DFT results

pyrite-type manganese ditelluride; HSEsol; energy of formation -0.51 eV/atom; vs lab value: formation enthalpy -124.7 kJ/mol (powder, 298 K, EMF with liquid electrolyte)
Mn2Al3Si3O11(OH)3 (space group P21/m); BLYP; elastic constant C33 238 GPa; elastic constant C44 44.4 GPa; elastic constant C66 81.7 GPa
γ-copper monoiodide; rVV10; longitudinal speed of sound 3.28 km/s; transverse speed of sound 1.57 km/s; Debye temperature 170 K; vs lab value: longitudinal speed of sound 2.797 km/s (zincblende, single crystal, 300 K, Hill average of single-crystal constants, ultrasonic pulse), Debye temperature 181 K (zincblende)
distorted inverse spinel lithium copper vanadate; B3LYP; lattice constant a 5.629 Å; lattice constant b 5.735 Å; lattice constant c 9.351 Å; vs lab value: a = 5.662, c = 8.758 Å (orthorhombic, Imma setting, diffraction, on the paper's own axes)
trigonal strontium digermanide; HSEsol; volume 24.6 Å³/atom; vs lab value: volume 25.11 Å³/atom (diffraction)
uranium diarsenide (space group P4/nmm, no. 129); PBE+D3 (remark: in its own antiferromagnetic order); net moment 0.00 μB/atom
Ni3P (space group I-4); optB88-vdW; volume 11.0 Å³/atom; vs lab value: volume 10.98 Å³/atom (diffraction)
face-centered cubic iridium; r2SCAN+rVV10; lattice constant a 3.833 Å; vs lab value: a = 3.833 Å (fcc)
GdAgGe (space group P$\bar{6}$2m, no. 189); AM05; volume 20.4 Å³/atom; vs lab value: volume 20.92 Å³/atom (diffraction)
B2 ZrCo (space group Pm-3m); PBE; volume 16.3 Å³/atom; vs lab value: volume 16.09 Å³/atom (diffraction)
AgInTe2 (space group I-42d); PBEsol; volume 33.0 Å³/atom; vs lab value: volume 33.02 Å³/atom (diffraction)
perovskite sodium trifluoromanganate; SCAN; bulk modulus 71 GPa